Rb2Mg5Ga3 (I4/mmm) | DFT-r2SCAN | formation energy per atom: -0.1 eV/atom
Zr2TaSi2 (P4/mbm) | DFT-r2SCAN | formation energy per atom: -0.9 eV/atom
rhombohedral CsPbF3 | DFT-r2SCAN | formation energy per atom: -2.7 eV/atom
Th6MnHg2 (P-62m) | DFT-r2SCAN | formation energy per atom: -0.1 eV/atom
AgZn3V4O12 (R-3) | r2SCAN+U | formation energy per atom: -2.0 eV/atom
HgAl2S4 (I-4) | DFT-r2SCAN | formation energy per atom: -1.0 eV/atom
Cs3Au7 (Cmmm) | DFT-r2SCAN | formation energy per atom: -0.3 eV/atom
Sc2Co2Ni15 (R-3m) | DFT-r2SCAN | formation energy per atom: -0.1 eV/atom
Al3BC3 (P63/mmc) | DFT-HSE06 | formation energy per atom: -0.2 eV/atom
Li2Ga7 (Cm) | DFT-r2SCAN | formation energy per atom: -0.2 eV/atom
CdZnTeSe (R3m) | r2SCAN+rVV10 | formation energy per atom: -0.6 eV/atom
Mg3ZnO4 (Cm) | DFT-HSE06 | formation energy per atom: -2.4 eV/atom
La2Zn5Ga3 (Ibam) | DFT-r2SCAN | formation energy per atom: -0.5 eV/atom
CsCl-type ScAl | r2SCAN+rVV10 | formation energy per atom: -0.5 eV/atom
Nb4NiSi (P4/mcc) | DFT-r2SCAN | formation energy per atom: -0.4 eV/atom
Sr5Ga6O14 (P21/c) | DFT-r2SCAN | formation energy per atom: -2.6 eV/atom
CdHfN2 (P3m1) | DFT-r2SCAN | formation energy per atom: -1.0 eV/atom
YAg (Pm-3m) | DFT-r2SCAN | formation energy per atom: -0.3 eV/atom [observed: formation enthalpy = -53.6 kJ/mol, or -0.278 eV/atom]
Mg2ZrSn (P4/mmm) | DFT-r2SCAN | formation energy per atom: -0.3 eV/atom
La8Ru3Ir2 (C2/m) | DFT-r2SCAN | formation energy per atom: -0.4 eV/atom
GaAlAsP (R3m) | DFT-HSE06 | formation energy per atom: -0.6 eV/atom
TmLu2Fe9 (R-3m) | DFT-r2SCAN | formation energy per atom: -0.1 eV/atom
CuAlSeS (Cc) | r2SCAN+rVV10 | formation energy per atom: -0.9 eV/atom
P2O5 (Fdd2) | DFT-r2SCAN | formation energy per atom: -2.1 eV/atom [observed: formation enthalpy = -3096 kJ/mol for P4O10 (orthorhombic, 298 K)]
La2IrO6 (P21/c) | DFT-r2SCAN | formation energy per atom: -2.5 eV/atom
YCu3Se3 (R-3) | DFT-r2SCAN | formation energy per atom: -0.9 eV/atom
Cu6TaNbSe8 (F-43m) | DFT-r2SCAN | formation energy per atom: -0.6 eV/atom
CrRh3 (Pm-3m) | DFT-r2SCAN | formation energy per atom: -0.2 eV/atom
Ca3PdSi3 (C2/m) | DFT-r2SCAN | formation energy per atom: -0.7 eV/atom
rock-salt SnAs (Fm-3m) | DFT-r2SCAN | formation energy per atom: 0.0 eV/atom
normal spinel Mg2TiO4 (Fd-3m) | r2SCAN+U | formation energy per atom: -3.2 eV/atom [observed: formation enthalpy = -2165 kJ/mol (298 K)]
InSb2Te (P4/mmm) | DFT (LDA) | formation energy per atom: -0.1 eV/atom